Calculated properties

* monoclinic NiFeBr4 (space group #12), at the lattice parameters of FeNiCl4: vdW-DF-cx calculated band gap 0.00 eV
* hexagonal Na3Sb (space group #194), under uniaxial strain of +2% in the [1-100] direction: HSE06@PBE calculated band gap 0.99 eV [measured: Na3Sb (hexagonal, Na3As type, P63/mmc): band gap 1.1 eV (n-type)]
* Y2Si3N4O3 (space group P-421m): HSE06@PBE calculated band gap 4.16 eV
* rhombohedral Al2S3 (space group #167): HSE06@PBE calculated band gap 3.36 eV [measured: Al2S3 (wurtzite): band gap 4.1 eV (298 K)]
* tetragonal SnHfO4 (space group #115): GW (G0W0@PBE) calculated band gap 3.08 eV
* rhombohedral GaCuF4 (space group #166): vdW-DF-cx calculated band gap 0.00 eV
* rhombohedral MgS2 (space group #166): GW (G0W0@PBE) calculated band gap 2.43 eV
* PdNi6Cu2Sn3 (space group P-3m1), -3% biaxial strain in the (0001) plane: DFT-PBE calculated band gap 0.00 eV
* tetragonal MgBa2Cl4I2 (space group #139), 1 GPa: HSE06@PBE calculated band gap 4.55 eV
* trigonal Y3GaN4 (space group #156): HSE06@PBE calculated band gap 1.74 eV
* CdMnTe2 (space group P3m1), at 1.5 GPa: PBEsol0 calculated band gap 2.34 eV [measured: CdMnTe2 (alloy, F-43m) at ambient pressure: band gap 2.1 eV (293 K, optical absorption edge)]
* Co3Ni2Si10 (space group C2/m), -1.5% uniaxial strain along [010]: SCAN calculated band gap 0.00 eV